DFT results

Compound & Symmetry & Case & Theory & Remark & Result & measured \\
\hline
GeBi2Te4 & R3m & - & rev-vdW-DF2 & - & mean atomic volume 32.6 A^3/atom & GeBi2Te4 (R-3m): volume 29.61 Å³/atom (diffraction) \\
Al3Co2 & C2/m & (100) surface plane, film 7.4 angstroms in thickness & GGA-PBEsol & doubtful: the cells may differ in a second way, such as a distortion that only some of them made, so their differences needn't come from the stated change & work function Φ 3.84 eV & - \\
Co4GeSi3 & R3 & neutral Co vacancy (next to 6 Co, 2 Ge and 5 Si), 32-atom simulation cell, with respect to the elemental phases & LDA & - & formation enthalpy 1.40 eV & - \\
AuBiNi2 & Fm-3m & (110) surface plane, film 4.4 angstroms in thickness & GGA-PBEsol & - & mean nearest-neighbour (NN) spacing 2.578 Å; slab thickness between the outermost nuclei 3.033 Å; shortest nearest-neighbor distance 2.569 Å & - \\